Simulation summary

Cs₄Sn₃PbSb₄ [P3m1], -2.4% (101̄0) biaxial strain; HSE06 hybrid DFT; average volume per atom: 41 Å³ per atom
Ga₂GeTe [I4̄2d]; HSE06 hybrid DFT; average volume per atom: 27 Å³ per atom
KGaS₃ [Cmc2₁]; PET-OMAD-S (machine-learned potential); average volume per atom: 24 Å³ per atom
ordered Zr₀.₅Ti₀.₅CuSi₂ [P4mm]; r2SCAN meta-GGA; average volume per atom: 15 Å³ per atom
ordered Cr₃Al₀.₅Ga₀.₅N [Fm3̄m]; PET-OMat-S (machine-learned potential); average volume per atom: 11 Å³ per atom
LuSc3C2Cl4 [Pm]; SevenNet-l3i5+D3(BJ) (machine-learned potential); average volume per atom: 19 Å³ per atom
CsKPt3Se4 [Fmm2]; revTPSS; average volume per atom: 29 Å³ per atom
YAgOSe [P4/nmm]; HSE06 hybrid DFT; average volume per atom: 18 Å³ per atom
BeO [Fm-3m]; PBEsol+D3(BJ); average volume per atom: 6 Å³ per atom [lab value: BeO (P63mc): volume 6.90 Å³/atom (diffraction)]
Zr2CuGe [P4/mmm]; HSE06 hybrid DFT; average volume per atom: 18 Å³ per atom
ordered PbSe₀.₂Te₀.₈ [R3m]; PET-OMat-S (machine-learned potential) (remark: doubtful: it relaxed to a cell whose proportions differ from the given one's by over 8%); average volume per atom: 45 Å³ per atom
ScGeS [P4/nmm]; PET-MAD-S 1.6 (machine-learned potential); average volume per atom: 18 Å³ per atom